First-principles data

Formula	Space group	System	Method	Enthalpy of formation [eV per atom]	observed
AlInN$_4$SnZn	Pc, monoclinic	-	r²SCAN	-0.47	-
As$_{10}$Cs$_3$Ga$_{13}$	R$\bar{3}$, rhombohedral	-	GGA-PBEsol	-0.29	-
AlCrFeO$_4$	P4$_1$22, tetragonal	-	r2SCAN+U	-2.52	-
As$_2$CuSb	P$\bar{4}$m2, tetragonal	-	r2SCAN+rVV10	0.07	-
Cu$_4$Ge$_4$Nd$_3$	Immm, orthorhombic	-	r²SCAN	-0.66	-
Al$_4$CoLa$_2$Os	P2$_1$/m, monoclinic	-	r²SCAN	-0.47	-
F$_7$K$_3$Mg$_2$	I4/mmm, tetragonal	-	r2SCAN+rVV10	-3.52	-
Ir$_8$Nb	I4/mmm, tetragonal	-	r²SCAN	-0.25	-
GaHgPt$_2$	P4/mmm, tetragonal	-	r²SCAN	-0.36	-
NaBi4ReO10	P-1	-	HSE	-1.30	-
B$_4$CoNiW$_4$	Pmmm, orthorhombic	-	r²SCAN	-0.44	-
Pt2Ga3	P-3m1	-	r2SCAN+rVV10	-0.63	-
BeCdTe$_2$	I$\bar{4}$2d, tetragonal	-	r²SCAN	-0.49	-
hexagonal La2O2S	P-3m1	-	r²SCAN	-3.46	formation enthalpy -1724 kJ/mol, or -3.573 eV/atom (powder, average of compiled experimental values)
As$_6$Ca$_6$Cu$_5$Rh	P$\bar{6}$2m, hexagonal	-	HSE	-0.91	-
Sc18Sn4N17	P-3m1	-	r2SCAN+rVV10	-1.99	-
CuRbSe	Pnma, orthorhombic	-	r2SCAN+rVV10	-0.75	-
LaNiInH2	Amm2	-	r²SCAN	-0.49	-
H$_3$K$_2$NaS$_2$Si	I4cm, tetragonal	-	HSEsol	-0.68	-
B$_{17}$Si$_3$Ti$_{10}$	Imma, orthorhombic	-	r²SCAN	-0.97	-
Li2NbNi9Zn4Sb2	I4/mmm	-	r²SCAN	-0.28	-
GdI$_2$	P$\bar{3}$m1, trigonal	-	r2SCAN+rVV10	-1.43	-
CsN$_{21}$O$_6$Ti$_{24}$	C2/m, monoclinic	-	r²SCAN	-2.11	-
Nb$_3$Rh	P4/mmm, tetragonal	-	r²SCAN	-0.22	-
Ti4Os5Ge	P21/m	-	r²SCAN	-0.66	-
Hf$_{10}$OSb$_6$Sn$_2$	C2, monoclinic	non-spin-polarized	r²SCAN	-0.62	-
Bi$_3$Rh	Im$\bar{3}$, cubic	-	r2SCAN+rVV10	-0.17	-
Mg2SeS	I-42d	-	r²SCAN	-1.56	-
HfPt$_5$Sn$_2$	I4/mmm, tetragonal	-	r²SCAN	-0.70	-
F$_3$Ga$_2$Na$_3$O$_8$P$_2$	Cmcm, orthorhombic	-	r²SCAN	-2.56	-
RbTmHfSe4	P-1	-	r2SCAN+rVV10	-1.83	-
Mg$_3$Nb$_6$O$_{11}$	P$\bar{3}$m1, trigonal	-	HSE	-2.56	-